TaNbP2 (Pmm2, #25), -0.5% biaxial strain in the (010) plane by DFT (r2SCAN) -> unit-cell parameter a 3.314 Å, cell parameter along the b axis 3.344 Å, lattice parameter c 11.37 Å, density ρ 8.855 g/cc, mean distance to the closest neighbouring atom 2.525 Å, distance from niobium to the closest atom in its first coordination shell 2.527 Å
Ba2YInSe5 (Cmc2_1, #36), +4.5% biaxial strain in the (001) plane by PET-OMat-S (machine-learned potential) -> volume 33 Å3/atom [experiment: unstrained Ba2YInSe5 (Cmc21): volume 29.37 Å³/atom (153 K, diffraction)]
NbTi3O8 (C222, #21) by DFT (r2SCAN) (remark: doubtful: it includes the strain energy of another functional's geometry) -> formation energy from the elements -3.2 eV/atom
La2ScAlO6 (R-3, #148), +2% biaxial strain in the (0001) plane by DFT-PBEsol -> unit-cell parameter a 5.667 Å, lattice parameter c 13.19 Å, density ρ 6.053 g/cc, mean distance to the closest neighbouring atom 2.048 Å, distance from lanthanum to the closest atom in its first coordination shell 2.424 Å, longest center-to-vertex distance in the La coordination polyhedron 2.424 Å
In2AlP2As (I-4m2, #119) by DFT (r2SCAN) -> m_h* (harmonic average over directions) 0.212 m_e
t-tellurium, -4.5% uniaxial strain along [1-100], other dimensions held by DFT (LDA) -> lowest ω_opt(Γ) (< 0 if imaginary) 73.57 cm-1
TaWN2 (Imm2, #44), +1.5% biaxial strain in the (001) plane by PET-MAD-S 1.6 (machine-learned potential) -> strain energy 8.289 meV/atom, average in-plane stress (tensile positive) 8.269 GPa
alpha-quartz germanium oxide (P3_221, #154) by DFT-PBEsol -> formation energy from the elements -1.6 eV/atom [experiment: formation enthalpy -558.35 kJ/mol (hexagonal, 298 K)]
NaAu2N (P4/mmm) by DFT-PBEsol -> formation energy from the elements 0.4 eV/atom
KLaFeBiO6 (F-43m, #216) by PET-OMat-S (machine-learned potential) -> volume 14 Å3/atom
LaRh3 (R-3m, #166) by RPBE -> DOS within ~0.4 eV of E_F 1.014 states/eV per atom
AgCu3Au2Sn2 (Amm2, #38) by MACE-MPA-0 (machine-learned potential) (remark: without LO-TO splitting) -> maximum zone-center phonon frequency (no LO-TO splitting) 163 cm-1
Co5Pd (R32, #155) by SCAN -> calculated bandgap 0.0 eV
Mg2Cd2Se3Te (Pmm2) by DFT-PBE -> lowest ω_opt(Γ) (< 0 if imaginary) 35.65 cm-1
rock-salt RbCl (Fm-3m) by PBE+D3(BJ) -> volume 36 Å3/atom [experiment: volume 35.60 Å³/atom (diffraction)]
MoSSe, 2D slab, +0.5% biaxial strain in its plane by PBE+SOC -> calculated bandgap 1.4 eV
RuGe (P63/mmc), started as wurtzite by DFT-PBE -> calculated bandgap 0.0 eV [experiment: RuGe (B20 cubic, P213): band gap 0.15 eV (ceramic, electrical resistivity)]
NbSe2 (niobium diselenide), 2D slab, +2.4% biaxial strain in its plane by SCAN -> work function Φ 5.7 eV
Co4GeSi3 (R3, #146) by GFN1-xTB (tight binding) -> volume 12 Å3/atom
Sn3Si (P-4m2), -0.8% uniaxial strain along [110] by PET-OMAD-S (machine-learned potential) -> strain energy 0.221 meV/atom, longitudinal stress in uniaxial tension (+) or compression (−) -0.297 GPa
SnSi2O6 (C222, #21) by WC -> calculated bandgap 3.3 eV
SnGeO2 (P4/nmm, #129), +0.75% biaxial strain in the (001) plane by DFT (LDA) -> strain energy 1.122 meV/atom, average in-plane stress (tensile positive) 1.566 GPa
Sr2RuSnO6 (P4/mcc, #124) by DFT-PBEsol -> volume 13 Å3/atom
CaGeCl4 (P4/nmm) by PET-OMAD-S (machine-learned potential) (remark: doubtful: it includes the strain energy of another functional's geometry) -> formation energy from the elements -1.5 eV/atom